Calculated properties

With PET-OMat-S (machine-learned potential), we obtain for monoclinic CoCuOS (space group Cm) a shear modulus (Hill average) of 26.30 GPa, a Young's modulus (Hill average) of 72.70 GPa, a highest zone-centre vibration of the computed cell of 469.3 cm⁻¹, a Poisson's ratio (Hill average) of 0.382, a longitudinal speed of sound in a polycrystal of 5.352 km/s and a transverse speed of sound in a polycrystal of 2.337 km/s.
With PET-OMat-S (machine-learned potential), we obtain for orthorhombic Fe2MnNi5Pd4 (space group Pmm2) a shear modulus (Hill average) of 74.77 GPa, a Young's modulus (Hill average) of 189.8 GPa, a Poisson's ratio (Hill average) of 0.269, a longitudinal speed of sound in a polycrystal of 4.971 km/s, a transverse speed of sound in a polycrystal of 2.793 km/s and an elastic Debye temperature of 395.7 K.
With MACE-MPA-0 (machine-learned potential), we obtain for cubic antiperovskite BiCa3N a shear modulus (Hill average) of 39.40 GPa, a Young's modulus (Hill average) of 94.18 GPa, an elastic constant C11 of 96.74 GPa, an elastic constant C12 of 28.86 GPa, an elastic constant C44 of 43.54 GPa and a Poisson's ratio (Hill average) of 0.195.
With PET-OMAD-S (machine-learned potential), we obtain for trigonal AlB2InN4 (space group P3m1) a shear modulus (Hill average) of 93.67 GPa, a Young's modulus (Hill average) of 245.9 GPa, an elastic constant C11 of 297.0 GPa, an elastic constant C12 of 183.3 GPa, an elastic constant C13 of 111.3 GPa and an elastic constant C33 of 610.7 GPa.
Calculations on monoclinic As4CoMn (space group P2/m) with SevenNet-0 (machine-learned potential) yield a shear modulus (Hill average) of 37.16 GPa, a Young's modulus (Hill average) of 102.3 GPa, a Poisson's ratio (Hill average) of 0.376, a longitudinal speed of sound in a polycrystal of 5.071 km/s, a transverse speed of sound in a polycrystal of 2.258 km/s and an elastic Debye temperature of 302.9 K.
With PET-OMat-S (machine-learned potential), we obtain for monoclinic CoCu3 (space group C2/m) a shear modulus (Hill average) of 60.29 GPa, a Young's modulus (Hill average) of 160.1 GPa, a Poisson's ratio (Hill average) of 0.328, a longitudinal speed of sound in a polycrystal of 5.122 km/s, a transverse speed of sound in a polycrystal of 2.593 km/s and an elastic Debye temperature of 382.8 K.
Calculations on Cs2AuLuI6 (space group P4/mmm) with PET-OMat-S (machine-learned potential) yield a shear modulus (Hill average) of 3.53 GPa, a Young's modulus (Hill average) of 9.57 GPa, an elastic constant C11 of 39.48 GPa, an elastic constant C12 of 10.89 GPa, an elastic constant C13 of 4.86 GPa and an elastic constant C33 of 8.18 GPa.
With WC, we obtain for rock-salt GaN (space group Fm-3m) a shear modulus (Hill average) of 167.5 GPa, a Young's modulus (Hill average) of 407.6 GPa, an elastic constant C11 of 385.8 GPa, an elastic constant C44 of 222.7 GPa and a Poisson's ratio (Hill average) of 0.217. As measured, GaN (P63mc) has a shear modulus of 123 GPa (isotropic average of measured elastic constants) and a Young's modulus of 295 GPa (nanoindentation). As measured, GaN (wurtzite, P63mc) has a Poisson's ratio of 0.23.